Calculated properties

DFT-PBEsol run on Ti3Mo3Co7 (space group R3m) (remark: doubtful: it includes the strain energy of another functional's geometry) finished: formation energy from the elements = -0.3 eV atom⁻¹
hybrid DFT (HSE06) run on bismuth sulphide (Bi2S3), freestanding sheet finished: calculated Eg (direct) = 2.036 eV
DFT (LDA) run on 1T-PdSe2 (space group P-3m1) finished: formation energy from the elements = -0.4 eV atom⁻¹
DFT-PBEsol run on KCo2Zn9 intermetallic (space group P6/mmm, #191), at a pressure of 6 GPa finished: atomic volume = 14 A^3/atom
revPBE run on hafnium platinum silicide HfPtSi2 (space group Pmma, #51) finished: calculated bandgap energy = 0.0 eV
DFT-PBE run on Cs2PdI2F4 (space group C2/m, #12), +0.5% uniaxial strain parallel to [010] finished: strain-induced change in total energy = 0.030 meV per atom, uniaxial stress σ (positive in tension) = 0.104 GPa
HSE06@PBE run on alpha-quartz silicon(IV) oxide (space group P3221, #154), (0001) biaxial strain, ε = -0.5% finished: calculated bandgap energy = 7.8 eV [expt.: unstrained SiO2 (hexagonal, P3121): band gap = 8.9 eV (direct)]
MACE-MPA-0+D3(BJ) (machine-learned potential) run on magnesium cadmium zinc telluride MgCdZnTe3 (space group P3m1, #156) finished: elastic tensor component C44 = 10.97 GPa, polycrystalline Poisson's ratio ν (Hill average) = 0.362, polycrystalline longitudinal sound velocity = 3.525 km s⁻¹, aggregate shear-wave velocity VS = 1.639 km s⁻¹, elastic Debye temperature θD = 172.7 K
DFT-PBEsol run on Bi2TaSbO8 (space group Cm, #8), (010) biaxial strain, ε = +0.75% finished: atomic volume = 14 A^3/atom
DFT (LDA) run on Al3N2Sb (space group P3m1, #156) finished: calculated bandgap energy = 0.0 eV
vdW-DF run on TiTaO4 (space group Pmn21) finished: magnetic moment = 0.1 μB/atom
r2SCAN+rVV10 run on Sn2BiTaO6 (space group Pmm2) finished: CBM effective mass = 0.62 mₑ
DFT-PBE run on RuRhCo2 intermetallic (space group P4/mmm, #123) finished: average DOS within approximately ±0.2 eV of the Fermi level = 1.408 states/eV per atom, average Fermi velocity = 3.472 10⁵ m/s, spin polarisation near the Fermi level = -9.78 %, largest local magnetic moment (spin contribution) = 1.044 Bohr magnetons
MACE-MPA-0+D3(BJ) (machine-learned potential) run on LaAlO3 (space group Imma), +2.4% biaxial strain in the (001) plane finished: strain-induced change in total energy = 15.60 meV per atom, ⟨σ∥⟩ (tension positive) = 9.134 GPa
DFT-PBE run on gadolinium scandium oxide (GdScO3) (space group Pmm2, #25) finished: a-axis lattice constant = 3.476 Å, lattice parameter b = 3.879 Å, c = 5.375 Å, ρ_calc = 5.733 g/cm³, mean NN distance = 2.163 Å [expt.: GdScO3 (perovskite, Pnma): density = 6.638 g/cm³ (from unit-cell volume)]
HSE06@PBE run on Al2B2N3P (space group Pmm2, #25), at a pressure of 2 GPa finished: calculated bandgap energy = 2.2 eV
MACE-MPA-0 (machine-learned potential) run on niobium titanium nitride NbTiN2 (space group P4/mmm, #123), fixed HfTiN2 cell finished: G_VRH = 91.13 GPa, VRH Young's modulus = 240.5 GPa, elastic tensor component C11 = 338.0 GPa, elastic tensor component C12 = 217.3 GPa, elastic tensor component C13 = 110.7 GPa, elastic tensor component C33 = 446.1 GPa
hybrid DFT (HSE06) run on CdZrCSe (space group P3m1, #156), -2% uniaxial strain parallel to [0001] finished: calculated bandgap energy = 1.6 eV
PET-MAD-S 1.6 (machine-learned potential) run on ordered ZnSe0.25Te0.75 (space group R3m, #160), +0.75% uniaxial strain parallel to [0001] finished: atomic volume = 27 A^3/atom
DFT (LDA) run on tantalum molybdenum chromium nitride TaMo2CrN4 (space group P3m1, #156), at a pressure of 6 GPa (remark: doubtful) finished: average DOS within approximately ±0.2 eV of the Fermi level = 0.376 states/eV per atom
EAM (force field) run on γ-nickel finished: G_VRH = 79.88 GPa, VRH Young's modulus = 208.9 GPa, elastic tensor component C11 = 233.4 GPa, elastic tensor component C12 = 154.7 GPa, elastic tensor component C44 = 127.9 GPa, polycrystalline Poisson's ratio ν (Hill average) = 0.308 [expt.: shear modulus = 77 GPa (annealed), Young's modulus = 210 GPa (approximate), C11 = 246.5 GPa (cubic, single crystal, 298 K), C12 = 152 GPa (fcc, single crystal), C44 = 125 GPa (single crystal, 300 K), Poisson's ratio = 0.31 (293 K)]
DFT (r2SCAN) run on cubic gallium monophosphide (remark: without LO-TO splitting) finished: maximum zone-center phonon frequency (no LO-TO splitting) = 368 cm⁻¹ [expt.: highest zone-centre phonon = 365 cm⁻¹ (zincblende, quoted experimental phonon frequency)]
DFT-PBEsol run on Zn5Sn intermetallic (space group R32, #155) (remark: doubtful: it includes the strain energy of another functional's geometry) finished: formation energy from the elements = 0.1 eV atom⁻¹
GW (G₀W₀@LDA) run on Y2Se2HI (space group Pmm2, #25), (010) biaxial strain, ε = +3% finished: calculated Eg (direct) = 1.141 eV
DFT-PBEsol run on PbHgSSe (space group R3m, #160), at a pressure of 1 GPa finished: volume change = -1.494 %
DFT-PBEsol run on NaMgHBr2 (space group P2/m, #10) finished: calculated Eg (direct) = 3.820 eV
PBE0 run on Al2PBr (space group P-6m2, #187) finished: calculated bandgap energy = 0.0 eV
DFT-PBE run on SrFeNO2 (space group P4/mmm, #123), at a pressure of 5 GPa finished: average DOS within approximately ±0.2 eV of the Fermi level = 0.395 states/eV per atom, spin polarisation near the Fermi level = -2.12 %, largest local magnetic moment (spin contribution) = 2.124 Bohr magnetons
DFT-PBE run on aluminum orthotantalate (AlTaO4) (space group C2/m, #12), -1% uniaxial strain parallel to [010] finished: atomic volume = 12 A^3/atom [expt.: unstrained AlTaO4 (C2/m): volume = 11.73 Å³/atom (diffraction)]
DFT-PBEsol run on CaScGa8 intermetallic (space group C2/m, #12) finished: formation energy from the elements = -0.3 eV atom⁻¹
TPSS run on lead hafnium titanium oxide Pb2HfTiO6 (space group P4mm, #99), (110) biaxial strain, ε = +1.6% (remark: doubtful) finished: CBM effective mass = 0.99 mₑ
DFT (r2SCAN) run on Th3Si2 (space group P4/mbm), +2% biaxial strain in the (100) plane, other dimensions held finished: lowest zone-center optical phonon frequency (negative if imaginary) = 64.83 cm⁻¹